Simulation summary

Sn3Ge4Si in No. 215 by evGW0 from r²SCAN => Eg^dir (evGW₀) 0.50 eV
Ir2CdSe4 in No. 227 by evGW0 from r²SCAN => Eg^dir (evGW₀) 1.60 eV
Rb4SnO4 in P-1 by evGW0 from r²SCAN => Eg^dir (evGW₀) 5.12 eV
Cd2BiBF4 in No. 82 by evGW0 from r²SCAN => Eg^dir (evGW₀) 2.28 eV
cubic YOF in No. 216 by evGW0 from r²SCAN => Eg^dir (evGW₀) 8.86 eV; vs observed: YOF (R-3m): band gap 7.2 eV (powder)
Al4Mg3N6 in No. 164 by evGW0 from r²SCAN => Eg^dir (evGW₀) 2.41 eV
CaMg2N2 in P-3m1 by evGW0 from r²SCAN => Eg^dir (evGW₀) 3.92 eV; vs observed: band gap 3.2 eV (trigonal P-3m1, powder, 300 K, diffuse reflectance)